First-principles data

When unstrained SiO2 (P3221) is measured, the highest zone-centre phonon is 1157 cm⁻¹ (1.5 K, infrared reflectivity fit). PBEsol+D3(BJ)-ATM predicts that low quartz (SiO2) (+1% biaxial strain in the (0001) plane) (remark: without LO-TO splitting) has an ω_max(Γ) of 1130 cm^-1. When GeBi2Te4 (R-3m) is measured, the highest zone-centre phonon is 152 cm⁻¹ (single crystal, 300 K, Raman scattering). DFT-PBE predicts that GeBi2Te4 (I-4m2) (remark: without LO-TO splitting) has an ω_max(Γ) of 99 cm^-1.